Measurements on Ni (P63/mmc) find a = 2.495, c = 4.088 Å (α, hcp, 298 K). Measurements on Ni (Fm-3m) find a density of 8.9 g/cm³ (fibre). Within DFT-PBEsol, hexagonal close-packed nickel is found to have a lattice parameter along the a axis of 2.448 Å, a c lattice constant of 4.015 Å, a mass density of 9.358 g/cm3, a mean nearest-neighbor separation of 2.448 Å and a mean bond length at the Ni site for 12-fold coordination of 2.451 Å.
A two-dimensional crystal of Po3Bi2 (180°-twisted bilayer with Po directly above non-interfacial Po) was studied in HSE06+D3, where its lattice parameter along the a axis equals 4.454 Å, its mean nearest-neighbor separation equals 3.164 Å, its vertical distance between the top and bottom atoms equals 18.36 Å and its vertical separation of the two layer centers equals 10.64 Å.
Experiment gives Nb3Sn (Pm-3n) a = 5.292 Å (β-W type, sintered at 1000 C) and a density of 8.91 g/cm³ (x-ray lattice parameters). A15 niobium-tin was studied in DFT-r2SCAN, where its lattice parameter along the a axis equals 5.302 Å, its mass density equals 8.857 g/cm3, its mean nearest-neighbor separation equals 2.729 Å and its mean bond length at the Sn site for 12-fold coordination equals 2.964 Å.
Experimentally, EuCuSeF (P4/nmm) has a = 4.057, c = 8.815 Å (diffraction). Within DFT-PBEsol, EuCuSeF (P4/nmm, tetragonal) is found to have a lattice parameter along the a axis of 3.957 Å, a c lattice constant of 8.636 Å, a mass density of 7.701 g/cm3, a mean nearest-neighbor separation of 2.477 Å and a mean bond length at the Eu site for 4-fold coordination of 2.464 Å.
Experimentally, HfGeO4 (I41/a) has a = 4.85, c = 10.5 Å (scheelite). HfGeO4 (I41/a) was studied in DFT-r2SCAN, where its lattice parameter along the a axis equals 4.847 Å, its c lattice constant equals 10.48 Å, its mass density equals 8.503 g/cm3, its mean nearest-neighbor separation equals 1.833 Å and its mean bond length at the Hf site for 8-fold coordination equals 2.184 Å.
Within r2SCAN+rVV10, a two-dimensional crystal of MnSeTe (bilayer, parallel stacking, Se over Se) is found to have a lattice parameter along the a axis of 3.694 Å, a mean nearest-neighbor separation of 2.564 Å, a vertical distance between the top and bottom atoms of 8.863 Å and a vertical separation of the two layer centers of 5.909 Å.
In experiments on LuTaO4 (phase not stated), the density is 9.75 g/cm³. Within DFT-HSE06, fergusonite lutetium tantalate (C2/c, monoclinic) is found to have a lattice parameter along the a axis of 6.912 Å, a b-axis lattice constant of 10.86 Å, a c lattice constant of 5.022 Å, a mass density of 9.775 g/cm3, a mean nearest-neighbor separation of 1.952 Å and a conventional unit-cell parameter β of 130.8 deg.
Within DFT-r2SCAN, GeSiC (I-4m2, tetragonal) is found to have a lattice parameter along the a axis of 3.383 Å, a c lattice constant of 14.66 Å, a mass density of 4.462 g/cm3, a mean nearest-neighbor separation of 2.033 Å and a mean bond length at the Ge site for 4-fold coordination of 2.155 Å.
Experiment gives ZnSnAs2 (I-42d) a = 5.852 Å and a density of 5.53 g/cm³ (chalcopyrite, pycnometric). chalcopyrite zinc tin arsenide (I-42d, tetragonal) was studied in DFT-HSE06, where its lattice parameter along the a axis equals 5.882 Å, its c lattice constant equals 11.78 Å, its mass density equals 5.443 g/cm3, its mean nearest-neighbor separation equals 2.517 Å and its mean bond length at the Sn site for 4-fold coordination equals 2.616 Å.
Within DFT-PBEsol, Fe4Al3Si (iron aluminum silicide) (P4/mmm, tetragonal) is found to have a lattice parameter along the a axis of 2.807 Å, a c lattice constant of 11.32 Å, a mass density of 6.190 g/cm3, a mean nearest-neighbor separation of 2.421 Å and a mean bond length at the Fe site for 8-fold coordination of 2.438 Å.
When CuCNS (P63mc) is measured, a = 3.856, c = 10.97 Å (β, 2H, single crystal, X-ray diffraction). When CuCNS (phase not stated) is measured, the density is 2.85 g/cm³ (288 to 298 K). hexagonal β-CuCNS was studied in DFT-HSE06, where its lattice parameter along the a axis equals 3.888 Å, its c lattice constant equals 10.94 Å, its mass density equals 2.820 g/cm3, its mean nearest-neighbor separation equals 1.476 Å and its mean nearest-neighbor distance dNN(S) equals 1.656 Å.
Within r2SCAN+rVV10, a two-dimensional crystal of chromium sulfide chloride (180°-twisted bilayer, Cl-on-Cr stacking) is found to have a lattice parameter along the a axis of 3.420 Å, a mean nearest-neighbor separation of 2.379 Å, a vertical distance between the top and bottom atoms of 8.636 Å and a vertical separation of the two layer centers of 5.901 Å.